Computed values

Formula & Space group & Case & Functional & Remark & Volume [Å³/atom] & experiment \\
\hline
CdPd5As & P4/mmm & - & MACE-MPA-0 (machine-learned potential) & - & 16.6 & - \\
BaZrSi2O7 & C2 & - & MACE-MPA-0 (machine-learned potential) & - & 14.0 & - \\
Zn4S2SeTe & P4mm & - & SCAN+rVV10 & doubtful: the cell isn't fully relaxed & 19.5 & - \\
MgBeHg2S4 & I-42m & - & PBEsol & - & 21.3 & - \\
Mg2AlNbO6 & Fm-3m & - & SevenNet-0 (machine-learned potential) & - & 11.2 & - \\
SrThBr6 & R-3 & +2% biaxial strain in the (0001) plane & r²SCAN & - & 38.9 & - \\
Hf2CoN & Cmcm & [010] axis strained uniaxially by -2.4% & HSEsol & - & 13.3 & - \\
PtS2 & P63mc & +0.8% biaxial strain in the (0001) plane & rev-vdW-DF2 & - & 19.3 & unstrained PtS2 (P-3m1): volume 18.26 Å³/atom (diffraction) \\
BeCd3S4 & I-42m & - & PBEsol & - & 21.5 & - \\
AlZrZn2 & Amm2 & - & BEEF-vdW & - & 17.5 & - \\
Sc3CoAl3Ge2 & P-62m & (10-10)-plane biaxial strain: +1% & r2SCAN+rVV10 & - & 16.9 & - \\
rhombohedral LaAlO3 & R-3c & - & LDA & - & 10.5 & volume 10.85 Å³/atom (diffraction) \\
CsRb2AsF6 & R3 & - & HSE06 & - & 21.5 & - \\
Cu7Sn & Fm-3m & - & GFN1-xTB (tight binding) & - & 14.0 & - \\
wulfenite (PbMoO4) & - & - & PBEsol & - & 14.7 & volume 14.88 Å³/atom (diffraction) \\
L21 TaCo2Al & - & (001)-plane biaxial strain: -1.5% & HSE06 & - & 12.9 & - \\